Calculated properties

## Pb₂Ge₃C (space group Imm2)
AM05 results
calculated VBM–CBM gap: 0.00 eV

## wurtzite CdO (space group P63mc)
r2SCAN+SOC results
remark: doubtful: the gap is so narrow that the bands may be crossed or inverted
calculated VBM–CBM gap: 0.13 eV
measured: CdO (Fm-3m): optical gap = 2.5 eV

## HfSiO4 (space group I-4m2)
mBEEF results
calculated VBM–CBM gap: 4.49 eV
measured: HfSiO4 (amorphous): band gap = 6.0 eV

## SrCuIn (space group C2/m), keeping the SrAgIn lattice
hybrid DFT (HSE06) results
calculated VBM–CBM gap: 0.00 eV

## NaIF₂ (space group P6₃/mmc)
DFT (r2SCAN) results
calculated VBM–CBM gap: 0.89 eV

## ordered Mg₀.₅Zn₀.₅Te (space group Pmc2₁), under biaxial strain of +1.2% in the (100) plane
DFT (LDA) results
calculated VBM–CBM gap: 1.32 eV

## YZr₂N₃ (space group I4/mmm), under biaxial strain of -0.5% in the (001) plane
AM05 results
calculated VBM–CBM gap: 0.00 eV

## BaCaPd4Zn4 (space group Cmmm)
HSEsol results
calculated VBM–CBM gap: 0.00 eV

## thallium cobalt trichloride (space group P6₃/mmc), under biaxial strain of -2.4% in the (101̄0) plane
hybrid DFT (HSE06) results
remark: doubtful
calculated VBM–CBM gap: 2.97 eV

## AlBNP (space group Pmm2), uniaxial strain ε = +1.2% along [001]
HISS results
calculated VBM–CBM gap: 0.00 eV

## Ga₂AlN₃ (space group P3m1), P = 10 GPa
GW (G0W0@HSE06) results
calculated VBM–CBM gap: 4.58 eV
measured: Ga2AlN3 (alloy, P63mc): band gap = 4.09 eV (film, photoluminescence peak)

## TiSi2C3 (space group P3m1), at 10 GPa
GW (G0W0@PBEsol) results
calculated VBM–CBM gap: 1.70 eV

## NbIrZn (space group P6̄m2)
hybrid DFT (HSE06) results
calculated VBM–CBM gap: 0.00 eV

## zinc metagermanate (space group Amm2), +3% axial strain along [010] at fixed cross-section
hybrid DFT (HSE06) results
calculated VBM–CBM gap: 3.22 eV

## half-Heusler TiPtSn
DFT (LDA) results
calculated VBM–CBM gap: 0.81 eV

## Ni₂In₂SnSb (space group P4̄m2)
PBEsol+DMFT results
calculated VBM–CBM gap: 0.00 eV

## As₃P (space group P1̄)
r2SCAN+rVV10 results
remark: doubtful: the gap is so narrow that the bands may be crossed or inverted
calculated VBM–CBM gap: 0.03 eV

## lutetium niobate (space group C2/m)
DFT-PBEsol results
calculated VBM–CBM gap: 3.31 eV

## K2BaMo2O8 (space group R-3m), +2% uniaxial strain along [1-100]
r2SCAN0 results
calculated VBM–CBM gap: 7.05 eV

## CuAl₃ (space group P3̄m1)
revTPSS results
calculated VBM–CBM gap: 0.00 eV

## CsNbO3 (space group P4mm), on the lattice of TlNbO3
evGW0@PBEsol results
calculated VBM–CBM gap: 3.62 eV

## SrAlGaB₂O₇ (space group R3), under biaxial strain of +3% in the (0001) plane
r2SCAN0 results
calculated VBM–CBM gap: 7.07 eV

## Ga₃AlNSb₃ (space group Cm)
DFT-PBEsol results
calculated VBM–CBM gap: 0.00 eV

## ordered Sn₀.₂₅Ge₀.₆₂₅Si₀.₁₂₅ (space group P3m1), uniaxial strain ε = +3% along [0001]
hybrid DFT (HSE06) results
calculated VBM–CBM gap: 0.00 eV